DFT results

| compound | symmetry | experiment | method | result |
|---|---|---|---|---|
| rhombohedral MgPbSSe | R3m, no. 160 | - | PET-OMAD-S (machine-learned potential) | polycrystalline shear modulus in the Voigt-Reuss-Hill approximation 30.88 GPa; Young's modulus E in the Hill approximation 78.80 GPa; c11 92.82 GPa; c12 36.61 GPa; c13 42.48 GPa; c33 99.48 GPa |
| ScIn2AlN4 | P3m1 | - | PET-MAD-S 1.6 (machine-learned potential) | polycrystalline shear modulus in the Voigt-Reuss-Hill approximation 60.51 GPa; Young's modulus E in the Hill approximation 160.2 GPa; c11 236.8 GPa; c12 110.6 GPa; c13 106.7 GPa; c33 243.9 GPa |
| Li2MgSb | P4/mmm | - | PET-OMAD-S (machine-learned potential) | polycrystalline shear modulus in the Voigt-Reuss-Hill approximation 29.32 GPa; Young's modulus E in the Hill approximation 68.22 GPa; c11 98.86 GPa; c12 15.63 GPa; c13 2.83 GPa; c33 70.61 GPa |
| zinc-blende GaSb | F-43m, no. 216 | shear modulus 34.2 GPa (isotropic average of measured elastic constants), Young's modulus 85 GPa (polycrystal, 298 K), C11 88.34 GPa (single crystal, 300 K), C12 40.2 GPa, C44 43.22 GPa (cubic), Poisson's ratio 0.31 (zincblende) | PET-OMat-S (machine-learned potential) | polycrystalline shear modulus in the Voigt-Reuss-Hill approximation 30.08 GPa; Young's modulus E in the Hill approximation 73.99 GPa; c11 74.12 GPa; c12 31.40 GPa; c44 37.85 GPa; Poisson's ratio from the Hill-averaged bulk and shear moduli 0.230 |
| monoclinic yttrium scandium gallium nitride (YSc4GaN6) | Cm, no. 8 | - | SevenNet-0+D3(BJ) (machine-learned potential) | polycrystalline shear modulus in the Voigt-Reuss-Hill approximation 104.0 GPa; Young's modulus E in the Hill approximation 268.0 GPa; Poisson's ratio from the Hill-averaged bulk and shear moduli 0.288; polycrystalline longitudinal sound velocity 8.310 km s⁻¹; isotropic aggregate V_S 4.537 km s⁻¹; Debye temperature from elastic constants 666.1 K |
| tetragonal ordered Ge2.5Si0.5N4 | I-4, no. 82 | - | PBEsol | polycrystalline shear modulus in the Voigt-Reuss-Hill approximation 106.4 GPa; Young's modulus E in the Hill approximation 271.9 GPa; c11 280.8 GPa; c12 163.9 GPa; c13 163.1 GPa |
| ScGa2Y3N6 | Cm | - | PET-MAD-S 1.6 (machine-learned potential) | polycrystalline shear modulus in the Voigt-Reuss-Hill approximation 45.19 GPa; Young's modulus E in the Hill approximation 121.8 GPa; Poisson's ratio from the Hill-averaged bulk and shear moduli 0.347; polycrystalline longitudinal sound velocity 6.246 km s⁻¹; isotropic aggregate V_S 3.022 km s⁻¹; Debye temperature from elastic constants 410.3 K |
| Mg3PCl3 | Pm-3m | - | PBEsol | polycrystalline shear modulus in the Voigt-Reuss-Hill approximation 37.59 GPa; Young's modulus E in the Hill approximation 92.39 GPa; c11 113.2 GPa; c12 28.56 GPa; c44 34.72 GPa |
| trigonal lutetium indium gallium oxide (LuInGa2O6) | P-3m1, no. 164 | - | SevenNet-0+D3(BJ) (machine-learned potential) | polycrystalline shear modulus in the Voigt-Reuss-Hill approximation 68.16 GPa; Young's modulus E in the Hill approximation 180.5 GPa; c11 249.6 GPa; c12 134.6 GPa; c13 131.4 GPa; c33 245.2 GPa |
| tetragonal ordered Na0.5Li0.5H | P4/mmm, no. 123 | - | PET-OMAD-S+D3(BJ) (machine-learned potential) | polycrystalline shear modulus in the Voigt-Reuss-Hill approximation 28.34 GPa; Young's modulus E in the Hill approximation 64.58 GPa; c11 65.01 GPa; c12 16.16 GPa; c13 7.97 GPa; c33 74.51 GPa |
| tetragonal WTaGe2Si2 | P4/mmm, no. 123 | - | MACE-MPA-0 (machine-learned potential) | polycrystalline shear modulus in the Voigt-Reuss-Hill approximation 115.7 GPa; Young's modulus E in the Hill approximation 285.0 GPa; c11 308.4 GPa; c12 142.3 GPa; c13 82.18 GPa; c33 364.5 GPa |
| SnGe | F-43m | - | PBEsol | polycrystalline shear modulus in the Voigt-Reuss-Hill approximation 31.32 GPa; Young's modulus E in the Hill approximation 78.56 GPa; c11 83.14 GPa; c12 38.29 GPa; c44 39.18 GPa |